Calculated properties

cadmium germanium phosphide chalcopyrite, I-4 order by PBEsol => volume 22.1 Å³/atom; vs measured: CdGeP2 (I-42d): volume 22.15 Å³/atom (diffraction)
Pt10PbSi in Pmmm, orthorhombic by HSE06 => volume 15.5 Å³/atom